- half-Heusler titanium nickel stannide: HSEsol volume 16.5 Å³/atom [observed: volume 17.44 Å³/atom (diffraction)]
- chalcopyrite ZnGeAs2 (I-42d): vdW-DF2 formation energy -0.18 eV/atom [observed: formation enthalpy -73.2 kJ/mol]
- barium nickel tetrafluoride (BaNiF4) (#36): r2SCAN+U formation energy -3.27 eV/atom
- perovskite potassium trifluoromagnesate: PBE0 formation energy -3.43 eV/atom
- delta-dierbium trisulfide (#11): vdW-DF3-opt2 volume 22.7 Å³/atom [observed: volume 22.95 Å³/atom (diffraction)]
- α-disodium molybdate: LDA (remark: of the electrons alone, at long wavelengths) refractive index 1.74, birefringence 0.000 [observed: refractive index 1.714]
- PbVO2(SeO3)F (#61): r2SCAN+D4 lattice constant a 8.134 Å, lattice constant b 12.936 Å, lattice constant c 9.824 Å [observed: a = 8.147, b = 13.026, c = 9.812 Å (293 K, diffraction, on the paper's own axes)]
- mercury chromium selenide (HgCr2Se4) (#227): optB88-vdW lattice constant a 10.881 Å [observed: a = 10.737 Å (cubic spinel, 300 K, X-ray diffraction)]
- A15 Mo3Ga (Pm-3n): optB88-vdW formation energy -0.13 eV/atom [observed: formation enthalpy -66.4 kJ/mol (powder, high-temperature direct synthesis calorimetry)]
- tantalum(III) chloride (TaCl3) (#12): LAK (remark: in its own antiferromagnetic order) magnetic moment 0.00 μB/atom
- PrLuSe3 (Cmcm), on the r2SCAN+rVV10 structure: HISS (remark: 4f levels left out) calculated least direct gap 1.90 eV
- EuOs4Sb12 (#204): revPBE volume 25.0 Å³/atom
- CaBi2 (Cmcm): HSE06+D3 lattice constant a 4.665 Å, lattice constant b 16.462 Å, lattice constant c 4.452 Å [observed: a = 4.697, b = 17.069, c = 4.613 Å (diffraction, on the paper's own axes)]
- GdSi (Pnma): r2SCAN+D4 formation energy -0.86 eV/atom
- HfGeO4 (I41/a): revPBE+D3 volume 10.5 Å³/atom [observed: volume 10.34 Å³/atom (diffraction)]
- Heusler Pd2HfAl (#225): optB86b-vdW formation energy -0.82 eV/atom
- chalcopyrite AISe (#122): HSE06+D3 calculated band gap 1.00 eV [observed: band gap 1.18 eV]
- chalcopyrite copper indium ditelluride: revTPSS isotropic shear modulus 19.7 GPa, isotropic Young's modulus 52.0 GPa, isotropic Poisson's ratio 0.319, elastic constant C11 64.4 GPa, elastic constant C12 40.0 GPa, elastic constant C13 39.6 GPa [observed: Young's modulus 64 GPa (chalcopyrite, ultrasound), Poisson's ratio 0.313]
- marcasite FeTe2 (Pnnm): PBE+D3 calculated least direct gap 0.63 eV
- B1 rubidium bromide, using the r2SCAN-rVV10 relaxed structure: r2SCAN+rVV10 with independent particles and G0W0's gap, at long wavelengths refractive index 1.53, birefringence 0.000 [observed: refractive index 1.56 (at 488 nm)]
- Sc5Pb3 (#193): r²SCAN cohesive energy 4.16 eV per atom
- CdI2-type cobalt dibromide: MS2 volume 26.2 Å³/atom
- Na3VB6O13 (#19): r2SCAN+rVV10 volume 10.3 Å³/atom [observed: volume 10.77 Å³/atom (273 K, diffraction)]
- Co3O4 (Fd-3m): vdW-DF2 elastic constant C33 266 GPa, elastic constant C44 94.4 GPa, elastic constant C66 94.4 GPa